We ran PBEsol on Zr6CAs5 (space group C2/m, No. 12) and found that its average volume per atom is 18.7 Å³ per atom.
We ran PBE on Ta2NbMoCo8 (space group P3m1, No. 156) (+0.8% strain applied along the [0001] axis) and found that its density of states within about 0.4 eV of the Fermi energy is 1.492 states/eV per atom, its electron spin polarization in an energy window around E_F is -11.97 %, its maximum site-projected spin moment is 1.115 μB, its strain energy E_s is 0.783 meV per atom and its uniaxial stress (tension positive) is 2.412 GPa.
We ran r2SCAN on La2LuAlO6 (space group C2/m, No. 12) (-0.8% strain applied along the [001] axis) and found that its reciprocal of the direction-averaged inverse hole effective mass is 1.407 m_e, its strain energy E_s is 0.739 meV per atom and its uniaxial stress (tension positive) is -2.151 GPa.
When Fe3Si (space group Fm-3m, No. 225) is calculated with vdW-DF2, the density of states within about 0.2 eV of the Fermi energy is 0.683 states/eV per atom, the ⟨v_F⟩ is 2.770 10⁵ m/s, the electron spin polarization in an energy window around E_F is -14.23 % and the maximum site-projected spin moment is 2.513 μB. When it is measured, the ordered moment is 2.23 μB (DO3, for Fe, D site, 8 nearest Fe neighbours, neutron diffraction).
We ran PW91 on AuCd (space group P-6m2, No. 187) and found that its density of states within about 0.2 eV of the Fermi energy is 0.305 states/eV per atom.
When ZrSi3C2Ge2 (space group P3m1) (at 15 GPa) is calculated with PBE, the density of states within about 0.2 eV of the Fermi energy is 0.306 states/eV per atom.
When GaCl2 (space group Pnna) (-1.5% biaxial strain in the (001) plane) is calculated with PBEsol, the average volume per atom is 26.0 Å³ per atom. Measurements on unstrained GaCl2 (Pnna) find a volume of 27.92 Å³/atom (diffraction).
When MgFeO3 (space group R-3, No. 148) (+1% strain applied along the [0001] axis) is calculated with PBEsol, the density of states within about 0.2 eV of the Fermi energy is 0.563 states/eV per atom, the electron spin polarization in an energy window around E_F is -100 %, the maximum site-projected spin moment is 1.586 μB, the strain energy E_s is 0.621 meV per atom and the uniaxial stress (tension positive) is 2.130 GPa.
When WMoO6 (space group Pmm2, No. 25) is calculated with LDA (remark: doubtful: the gap is so narrow that the bands may be crossed or inverted), the calculated direct band gap is 0.326 eV.
When ScCuSi (space group P-62m, No. 189) is calculated with r2SCAN (remark: doubtful: it includes the strain energy of another functional's geometry), the formation energy is -0.71 eV per atom.
When Hf2Ti3C5 (space group R-3m, No. 166) is calculated with PET-MAD-S 1.6 (machine-learned potential), the formation energy is -1.05 eV per atom.
We ran LAK on an atomically thin sheet of AlSe and found that its electron affinity is 3.29 eV.
When KInClBr (space group P4mm, No. 99) is calculated with LDA, the calculated band gap is 2.33 eV.
We ran PET-OMat-S (machine-learned potential) on InGaTe2 (space group I222, No. 23) (+2% strain applied along the [100] axis) and found that its average volume per atom is 31.5 Å³ per atom.
We ran EAM (force field) on L12 Pd3Au (biaxial ε_∥ = +1%, (110) plane) and found that its lowest optical phonon frequency at Γ (imaginary shown as negative) is 106.8 1/cm.
We ran PBEsol on cubic perovskite BaTiO3 (remark: without LO-TO splitting) and found that its highest phonon wavenumber at q = 0 (without LO–TO splitting) is 467 1/cm. In experiments on BaTiO3 (P4mm), the highest zone-centre phonon is 515 cm⁻¹ (single crystal, Raman).
When an atomically thin sheet of Bi2Te2Se (in-plane strain: +0.75%, biaxial) is calculated with r2SCAN, the valence band maximum below the vacuum level is 5.74 eV.
We ran r2SCAN+rVV10 on AsVS2Se2 (space group P3m1, No. 156) and found that its density of states within about 0.2 eV of the Fermi energy is 0.251 states/eV per atom, its electron spin polarization in an energy window around E_F is -15.07 % and its maximum site-projected spin moment is 0.916 μB.
We ran PBE on L12 NbIr3 and found that its density of states within about 0.2 eV of the Fermi energy is 0.401 states/eV per atom, its ⟨v_F⟩ is 5.965 10⁵ m/s, its shear modulus (VRH average) is 203.5 GPa, its Hill Young's modulus E_H is 502.2 GPa, its elastic tensor component C11 is 518.8 GPa and its elastic tensor component C12 is 212.5 GPa.
We ran PBE on MnB3C (space group P21/c, No. 14) and found that its formation energy is 0.08 eV per atom.
When NaLi2Sc3N3Cl3 (space group Cm, No. 8) (biaxial ε_∥ = -1.2%, (010) plane) is calculated with PET-OMat-S (machine-learned potential), the strain energy E_s is 1.820 meV per atom and the mean biaxial stress (tension positive) is -1.597 GPa.
We ran PBE+D3(BJ) on MgSn5O6 (space group Cm) (at 20 GPa) and found that its average volume per atom is 13.3 Å³ per atom.
When PtRhCu2 (space group R3m, No. 160) is calculated with optB88-vdW, the formation energy is 0.00 eV per atom.
When Fe3AlB6O15 (space group R3) is calculated with PBE+U, the net magnetic moment μ is 0.20 μ_B/atom.